YMn2Si2 (I4/mmm) / LDA / net magnetic moment 0.65 μB/atom
LaEr2Al (P4/mmm), cell parameters taken from LaEr2In / r²SCAN / net magnetic moment 1.37 μB/atom
triiron silicide (Fm-3m) / MVS / net magnetic moment 1.79 μB/atom; vs lab value: saturation moment per atom = 1.27 μB (D0_3, 6.5 K, bulk, prepared at 800 C)
RuPt3Ni2 (P3m1) / HSE06 / net magnetic moment 0.98 μB/atom
Fe5Ga (Cmmm), under biaxial strain of -1.6% in the (001) plane / WC / net magnetic moment 1.85 μB/atom
MnCo4Pd (P2/m) / PBEsol+SOC / net magnetic moment 1.76 μB/atom
Heusler HfCo2Ga, -3% axial strain along [111] at fixed cross-section / PBEsol / net magnetic moment 0.24 μB/atom; vs lab value: unstrained HfCo2Ga (Fm-3m): saturation moment per atom = 0.15 μB
CuC4N2H4Cl2 (C2/m) / PBEsol+SOC / net magnetic moment 0.08 μB/atom